{"compound": "TaFeSr2O6", "space_group": "#14", "method": "r2SCAN+U", "computed smallest direct band-gap energy Eg,dir [eV]": 2.70, "experiment": "TaFeSr2O6 (alloy, Pnma): band gap = 2.08 eV (nanostructure, diffuse reflectance)"}
{"compound": "enargite-type Cu3SbS4", "method": "HSE06+D3", "computed smallest direct band-gap energy Eg,dir [eV]": 0.89, "computed energy gap including spin-orbit interaction [eV]": 0.89, "theoretical density [g/cm^3]": 4.87, "E_hull (compound itself excluded from the hull) [meV atom⁻¹]": 5, "experiment": "Cu3SbS4 (famatinite, I-42m): band gap = 0.74 eV (298 K), density = 4.52 g/cm³"}
{"compound": "rhombohedral Sb2Te3", "space_group": "#166", "method": "r2SCAN+rVV10", "computed smallest direct band-gap energy Eg,dir [eV]": 0.29, "computed energy gap including spin-orbit interaction [eV]": 0.09, "experiment": "band gap = 0.3 eV (tetradymite, 298 K)"}
{"compound": "BeSnP2", "space_group": "I-42d", "method": "hybrid DFT (HSE06)", "computed smallest direct band-gap energy Eg,dir [eV]": 1.77}
{"compound": "Li6ZnO4", "space_group": "P42/nmc", "method": "r2SCAN+rVV10", "computed smallest direct band-gap energy Eg,dir [eV]": 4.33}
{"compound": "BiKP2S6", "space_group": "#4", "method": "hybrid DFT (HSE06)", "computed smallest direct band-gap energy Eg,dir [eV]": 3.16, "computed energy gap including spin-orbit interaction [eV]": 2.32, "experiment": "band gap = 2.3 eV (powder, 295 K, UV-vis diffuse reflectance)"}
{"compound": "ScAgBa2O4", "space_group": "#123", "method": "hybrid DFT (HSE06)", "computed smallest direct band-gap energy Eg,dir [eV]": 3.31, "computed energy gap including spin-orbit interaction [eV]": 3.10}
{"compound": "ScSb3Te6", "space_group": "#166", "method": "hybrid DFT (HSE06)", "computed smallest direct band-gap energy Eg,dir [eV]": 1.10, "computed energy gap including spin-orbit interaction [eV]": 0.86}
{"compound": "Y2Te4O11", "space_group": "C2/c", "method": "hybrid DFT (HSE06)", "computed smallest direct band-gap energy Eg,dir [eV]": 4.82, "computed energy gap including spin-orbit interaction [eV]": 4.70, "theoretical density [g/cm^3]": 5.75, "E_hull (compound itself excluded from the hull) [meV atom⁻¹]": -2}
{"compound": "InTeO3F", "space_group": "#14", "method": "HSE06+D3", "computed smallest direct band-gap energy Eg,dir [eV]": 5.14, "computed energy gap including spin-orbit interaction [eV]": 4.36, "theoretical density [g/cm^3]": 5.60, "E_hull (compound itself excluded from the hull) [meV atom⁻¹]": 22}
{"compound": "trigonal Mo2HfO8", "space_group": "#163", "method": "hybrid DFT (HSE06)", "computed smallest direct band-gap energy Eg,dir [eV]": 4.76, "computed energy gap including spin-orbit interaction [eV]": 4.60}
{"compound": "SnTiO4", "space_group": "#113", "system": "spin polarization neglected", "method": "hybrid DFT (HSE06)", "computed smallest direct band-gap energy Eg,dir [eV]": 3.68, "theoretical density [g/cm^3]": 5.72}
{"compound": "spinel Ga2MnO4", "method": "hybrid DFT (HSE06)", "computed smallest direct band-gap energy Eg,dir [eV]": 3.21, "theoretical density [g/cm^3]": 5.71, "E_hull (compound itself excluded from the hull) [meV atom⁻¹]": -42}
{"compound": "alpha-YSF", "space_group": "P4/nmm", "method": "hybrid DFT (HSE06)", "computed smallest direct band-gap energy Eg,dir [eV]": 2.28, "computed energy gap including spin-orbit interaction [eV]": 2.23}
{"compound": "InAg2BS4", "space_group": "#82", "method": "hybrid DFT (HSE06)", "computed smallest direct band-gap energy Eg,dir [eV]": 2.39, "computed energy gap including spin-orbit interaction [eV]": 2.13}
{"compound": "ordered AuInTe0.5Se1.5", "space_group": "#5", "method": "hybrid DFT (HSE06)", "computed smallest direct band-gap energy Eg,dir [eV]": 1.44, "computed energy gap including spin-orbit interaction [eV]": 1.23}
{"compound": "ordered Zr0.5Ti0.5S3", "space_group": "#6", "method": "hybrid DFT (HSE06)", "computed smallest direct band-gap energy Eg,dir [eV]": 1.50, "computed energy gap including spin-orbit interaction [eV]": 1.47}
{"compound": "Sn2Ca6O", "space_group": "#225", "method": "hybrid DFT (HSE06)", "computed smallest direct band-gap energy Eg,dir [eV]": 0.79}
{"compound": "HgCu2SiSe3S", "space_group": "#8", "method": "hybrid DFT (HSE06)", "computed smallest direct band-gap energy Eg,dir [eV]": 1.08, "computed energy gap including spin-orbit interaction [eV]": 1.04}
{"compound": "V2Ba3O7", "space_group": "#139", "method": "hybrid DFT (HSE06)", "computed smallest direct band-gap energy Eg,dir [eV]": 1.79}
{"compound": "Nb2Bi2PbO9", "space_group": "#36", "method": "hybrid DFT (HSE06)", "computed smallest direct band-gap energy Eg,dir [eV]": 4.08, "theoretical density [g/cm^3]": 7.97, "E_hull (compound itself excluded from the hull) [meV atom⁻¹]": 5}
{"compound": "Ta2Cu3Tl3S8", "space_group": "#5", "method": "hybrid DFT (HSE06)", "computed smallest direct band-gap energy Eg,dir [eV]": 3.03, "computed energy gap including spin-orbit interaction [eV]": 2.52}
{"compound": "Sr2MgUO6", "space_group": "P21/c", "method": "hybrid DFT (HSE06)", "computed smallest direct band-gap energy Eg,dir [eV]": 4.12, "computed energy gap including spin-orbit interaction [eV]": 3.80, "theoretical density [g/cm^3]": 6.46, "E_hull (compound itself excluded from the hull) [meV atom⁻¹]": 28}
{"compound": "orthorhombic AlYO3", "method": "hybrid DFT (HSE06)", "computed smallest direct band-gap energy Eg,dir [eV]": 7.35, "computed energy gap including spin-orbit interaction [eV]": 7.33}
{"compound": "Bi2MgCa2", "space_group": "#36", "method": "r2SCAN+rVV10", "computed smallest direct band-gap energy Eg,dir [eV]": 0.92}
{"compound": "TiCa2O4", "space_group": "#139", "method": "hybrid DFT (HSE06)", "computed smallest direct band-gap energy Eg,dir [eV]": 3.76}
{"compound": "InAsS3", "space_group": "#36", "method": "HSE06+D3", "computed smallest direct band-gap energy Eg,dir [eV]": 2.00, "computed energy gap including spin-orbit interaction [eV]": 1.38, "theoretical density [g/cm^3]": 4.58, "E_hull (compound itself excluded from the hull) [meV atom⁻¹]": 31}
{"compound": "V4Mg3YO12", "space_group": "#1", "method": "DFT (r2SCAN)", "computed smallest direct band-gap energy Eg,dir [eV]": 0.37}
{"compound": "ordered BiTe0.5S2.5", "space_group": "#59", "method": "hybrid DFT (HSE06)", "computed smallest direct band-gap energy Eg,dir [eV]": 0.85}
{"compound": "ZrRb2Te3", "space_group": "#14", "method": "hybrid DFT (HSE06)", "computed smallest direct band-gap energy Eg,dir [eV]": 0.86, "computed energy gap including spin-orbit interaction [eV]": 0.76}
{"compound": "AuBaO2", "space_group": "#12", "method": "hybrid DFT (HSE06)", "computed smallest direct band-gap energy Eg,dir [eV]": 2.98, "computed energy gap including spin-orbit interaction [eV]": 2.75}
{"compound": "BiYS3", "space_group": "#11", "method": "hybrid DFT (HSE06)", "computed smallest direct band-gap energy Eg,dir [eV]": 2.36, "computed energy gap including spin-orbit interaction [eV]": 1.53}